DFT results

HgSeSnTe [No. 6], gallium at the mercury position (next to 1 Se and 5 Te), doped at 1 in 8, biaxially strained by -1.6% in the (100) plane (tetragonal {100}) by rVV10 -> electronic DOS in a window of about ±0.4 eV centered on the Fermi energy 0.360 states/eV per atom
CuHfSb3Ti [No. 25], neutral hydrogen in an interstitial position, 24-atom simulation cell by GGA-PBEsol -> electronic DOS in a window of about ±0.4 eV centered on the Fermi energy 0.561 states/eV per atom
W [Im-3m] by WC -> electronic DOS in a window of about ±0.4 eV centered on the Fermi energy 0.491 states/eV per atom, Drude ħω_p (rms average over x, y and z) 7.517 eV, direction-averaged resistivity scaling figure of merit (ρ0λ) 8.309 10⁻¹⁶ Ω m² [measured: plasma energy 6.41 eV (Drude fit by eye to infrared optical constants); W (Im-3m): product of resistivity and mean free path 10.1 10⁻¹⁶ Ω m² (film, by Fuchs' model, Fuchs-Sondheimer fit of resistivity against thickness)]
Hf2N3Nb [No. 71], neutral nitrogen-site vacancy (site 2 of 2), 30-atom simulation cell by GGA-PBE -> electronic DOS in a window of about ±0.4 eV centered on the Fermi energy 0.359 states/eV per atom